tetragonal Y$_{2}$LaNi (space group P4mm)
functional: r²SCAN
mass density: 5.603 g/cm^3
mean distance to the closest neighbouring atom: 3.085 angstrom
cell parameter a: 3.499 angstrom
lattice parameter c: 9.088 angstrom
mean radius of the first coordination shell around the yttrium site: 3.528 angstrom

monoclinic Mg$_{2}$BrI$_{3}$ (space group Pm), +3% strain along [010], no Poisson relaxation
functional: rVV10
theoretical E$_{g}$^dir: 3.052 eV

SrC$_{2}$-I, -4.5% biaxial strain in (001), no Poisson relaxation
functional: HSE06
theoretical E$_{g}$^dir: 3.535 eV
E$_{strain}$: 33.28 meV/atom
avg. in-plane stress (+ = tension): -6.961 GPa

rhombohedral SrNiBr$_{6}$ (space group R$\bar{3}$m)
functional: optB86b-vdW
V/N: 28 Å³/atom

tetragonal B$_{2}$NP (space group P$\bar{4}$m2), (110)-plane biaxial strain: +1.5%
functional: GFN1-xTB (tight binding)
V/N: 9 Å³/atom

tetragonal FeRh$_{3}$Al$_{2}$ (space group P4/mmm), uniaxial [100] strain of +1.5%
functional: r²SCAN
net spin moment: 0.7 μB/atom

monoclinic AgAsO$_{3}$ (space group C2/m)
functional: SevenNet-0 (machine-learned potential)
V/N: 13 Å³/atom
experimental value: AgAsO3 (Pca21): volume 13.57 Å³/atom (diffraction)

Ti2VAlC2 (space group P3m1)
functional: PBEsol
bulk modulus: 178 GPa